Compound	Space group	System	Functional	V/N [A^3/atom]	experimental value
MnHfN	P2₁/m, No. 11	-	DFT-r2SCAN	12.6	-
TcNiSi₂	P2₁, No. 4	-	DFT-r2SCAN	12.3	-
Fe₂AlSb	P3̄m1, No. 164	-	r²SCAN+rVV10	16.9	-
BaZrSnO₅	R3̄m, No. 166	-	DFT-r2SCAN	14.0	-
YGa3O6	Pna21	-	DFT-r2SCAN	11.2	-
Ge2WO7	P-1	-	r²SCAN+rVV10	11.1	-
Mn₃PtH	P4̄m2, No. 115	-	DFT-r2SCAN	12.0	-
Cu₃ScO₃	C222₁, No. 20	-	DFT-r2SCAN	12.3	-
BiNbSb2Te6	P3	-	r²SCAN+rVV10	31.9	-
MnFeHfN₃	P6₃mc, No. 186	-	DFT-r2SCAN	11.8	-
In₂MoO₃	P1, No. 1	-	DFT-r2SCAN	15.2	-
KCd5	P6/mmm	no spin	DFT-r2SCAN	26.0	-
CaAs	P6̄2m, No. 189	-	r²SCAN+rVV10	26.0	volume 26.39 Å³/atom (diffraction)
FeScGeSe₅	P1̄, No. 2	-	r²SCAN+rVV10	26.1	-
Cu₂TcO₃	P6₃/mcm, No. 193	-	r²SCAN+U	12.2	-
NdZr3Ta2	Pm	no spin	DFT-r2SCAN	23.5	-